crystal  space group  case  measured  method  remark  result
hexagonal close-packed aluminum  -  starting from hexagonal close packing  Al (Fm-3m): volume 16.41 Å³/atom (diffraction)  GGA-PBEsol  -  cell volume per atom 16 Å3/atom
orthorhombic CHf$_{2}$O$_{6}$  C222  -  -  HSE06@PBE  -  computed minimum vertical band gap 6.266 eV
NiCr2O4  Fd-3m  -  saturation moment per atom 0.043 μB (spinel)  DFT-LDA  -  magnetization M 0.6 μB/atom
cubic SrTiO3  Pm-3m  -3% uniaxial strain along [001]  unstrained SrTiO3 (Pm-3m): volume 11.85 Å³/atom (diffraction)  optB88-vdW  -  cell volume per atom 12 Å3/atom
orthorhombic ZrSnSe$_{4}$  Imma  -  -  MACE-MPA-0 (machine-learned potential)  without LO-TO splitting  highest-frequency Γ mode without LO–TO splitting 193 cm-1
monoclinic Zr$_{2}$TiN$_{3}$  P2$_{1}$/m  (010) plane strained biaxially by +2%  -  GGA-PBEsol  -  distance from Ti to its farthest first-shell neighbor 2.272 angstrom; out-of-plane strain normal to (010) -1.345 %
cubic Fe$_{3}$Rh  Fm-3m  -  -  GGA-PBEsol  -  DOS within ~0.2 eV of E$_{F}$ 0.654 states/eV per atom; mean Fermi velocity ⟨v$_{F}$⟩ 2.840 10⁵ m/s; spin polarization P close to the Fermi level -3.84 %; largest local magnetic moment (spin contribution) 2.790 Bohr magnetons
orthorhombic Ba$_{4}$AlSn$_{3}$  Pmm2  (001) plane strained biaxially by +3.6%  -  GGA-PBE  -  distance from Sn to its farthest first-shell neighbor 3.037 angstrom; out-of-plane strain normal to (001) -2.387 %
body-centered cubic vanadium  -  -  density 6100 kg/m³, or 6.1 g/cm³ (at STP), a = 3.039 Å (293 K)  GGA-PBE  -  volumetric mass density 6.277 g/cc; average nearest-neighbor distance ⟨d$_{NN}$⟩ 2.597 angstrom; a 2.998 angstrom; mean V-site bond distance (CN = 8) 2.597 angstrom
AlGaZnO4  R3m  -  -  SevenNet-l3i5 (machine-learned potential)  -  cell volume per atom 11 Å3/atom
monoclinic SbAlP$_{2}$  Cm  -  -  GGA-PBEsol  -  cell volume per atom 23 Å3/atom
tetragonal ScAlN$_{2}$  P-4m2  -  -  HSE03  -  computed bandgap 3.1 eV